Q: What does r2SCAN give for Na3TaO4 [Pmn21]?
A: The volume is 15.7 Å³ per atom.

Q: What does r2SCAN+rVV10 give for Pt₂Pb [Fd3̄m]?
A: The volume is 18.8 Å³ per atom.

Q: What does HSE06+D3 give for HgZnCl₄ [P4̄2c]?
A: The volume is 26.6 Å³ per atom.

Q: What does r2SCAN+D4 give for BiRhS [P213]?
A: The volume is 19.5 Å³ per atom.

Q: What does r2SCAN+rVV10 give for ThOsBe [P4/nmm]?
A: The volume is 18.3 Å³ per atom.

Task: estimate the r2SCAN+rVV10 result for hexagonal LiBH4 [P63mc].
Answer: volume 8.7 Å³ per atom

Task: estimate the r2SCAN+rVV10 result for potassium trichloride [P4/mmm].
Answer: volume 30.8 Å³ per atom

Q: What does r2SCAN+rVV10 give for Y₂AsI₂ [P3̄m1]?
A: The volume is 31.6 Å³ per atom.

Task: estimate the PBEsol result for Sc₃Zr [P6₃/mmc].
Answer: volume 23.1 Å³ per atom

Q: What does r2SCAN give for PbCdS₂ [R3̄m]?
A: The volume is 23.4 Å³ per atom.

Task: estimate the HSE06 result for CsNbN2 [Fd-3m].
Answer: volume 21.8 Å³ per atom

Task: estimate the PBE result for Li₂Hg₂In [I4mm].
Answer: volume 20.4 Å³ per atom

Task: estimate the r2SCAN result for Lu₂BiAs [P6₃/mmc].
Answer: volume 26.3 Å³ per atom

Task: estimate the r2SCAN result for Ca₂PbMoO₆ [P2₁].
Answer: volume 13.5 Å³ per atom

Experiment gives ZrTe3 (P21/m) a volume of 28.95 Å³/atom (293 K, diffraction).
Task: estimate the optB86b-vdW result for zirconium tritelluride [P2₁/m].
Answer: volume 29.1 Å³ per atom

Q: What does r2SCAN+rVV10 give for Tl2Sn2Te3 [C2/m]?
A: The volume is 33.7 Å³ per atom.